DFT results

HgCdOTe (P-4), under biaxial strain of -0.75% in the (001) plane by DFT (r2SCAN) → atomic volume 25 A^3/atom
GaNiCo₂ (P4/mmm) by SCAN → atomic volume 11 A^3/atom
Bi₃Sn₂Au₆Sb (Amm2), uniaxial [001] strain of -0.8% by hybrid DFT (HSE06) → atomic volume 24 A^3/atom
AgAlTe2 (I-42d) by PBEsol+D3(BJ) → atomic volume 29 A^3/atom [observed: volume 29.31 Å³/atom (diffraction)]
Hf₂NaCl₆ (P-31m) by hybrid DFT (HSE06) → atomic volume 25 A^3/atom
VIn₃O₇ (R3m) by DFT (r2SCAN) → atomic volume 15 A^3/atom
Ag₂CaBaAs₂ (P-3m1), uniaxial [11-20] strain of +1.5% by BEEF-vdW → atomic volume 26 A^3/atom
C₅H₃Cl₂HgI₂N (C2/c) by r2SCAN+D3(BJ) → atomic volume 19 A^3/atom [observed: volume 19.44 Å³/atom (110 K, diffraction)]
H₂FeO₂ (P-3m1) by r2SCAN+rVV10 → atomic volume 8 A^3/atom [observed: H2FeO2 (Cmcm): volume 7.45 Å³/atom (diffraction)]
PbH₃Cl (Cmc2₁) by PET-OMat-S+D3(BJ) (machine-learned potential) → atomic volume 18 A^3/atom
Rh₄ZrHf (F-43m) by hybrid DFT (HSE06) → atomic volume 16 A^3/atom
CuAgNi₆ (C2/m) by DFT-PBEsol → atomic volume 11 A^3/atom
Ni₇Mn (I4/mmm) by PET-OMat-S (machine-learned potential) → atomic volume 11 A^3/atom
NiCo₃W₂Si₆ (R3m) by DFT-PBEsol → atomic volume 13 A^3/atom
WSI₄ (P-1) by DFT (LDA) → atomic volume 31 A^3/atom
Sc₂Sn₂Te₅ (P-3m1) by r2SCAN+rVV10 → atomic volume 31 A^3/atom